According to r2SCAN meta-GGA, YKF4 (P4/mmm) has a volume of 15.1 Å3/atom. As measured, YKF4 (P32) has a volume of 16.39 Å³/atom (293 K, diffraction).

According to HSE06 hybrid DFT, AlIn3As2P2 (P3m1) has a calculated band-gap energy of 1.30 eV.

At the HISS level, AuKC2 (P42/mmc) (+1.2% isotropic strain within the (001) plane) shows a calculated band-gap energy of 3.32 eV.

According to DFT (PBEsol), Pb3CdS3Se (R3m) has a formation enthalpy of -0.54 eV per atom.

At the r2SCAN meta-GGA level, AlIn2P2N (Cm) shows a lowest optical phonon frequency at Γ (imaginary shown as negative) of 83.98 1/cm, an average κ_L at 300 K of 24.66 W/mK and a directionally averaged lattice thermal conductivity at 300 K without isotope scattering of 24.73 W/mK.

At the HISS level, Ga4P2BiSb (P-4m2) shows a calculated band-gap energy of 0.73 eV.

At the DFT (PBEsol) level, RhCu3 (I4/mmm) shows a volume of 12.0 Å3/atom.

At the DFT (PBEsol) level, TlZnAs3O6 (R3) shows a formation enthalpy of -1.14 eV per atom.